| Compound | Symmetry | Theory | ΘD [K] | experimental value |
|---|---|---|---|---|
| Mo3Sb7 | Im-3m | PBE0 | 277 | Debye temperature 283 K (polycrystal, calorimetric, relaxation calorimetry) |
| thallium (Tl) | #194 | HSEsol | 88.3 | Debye temperature 78.5 K (compiled low-temperature limit) |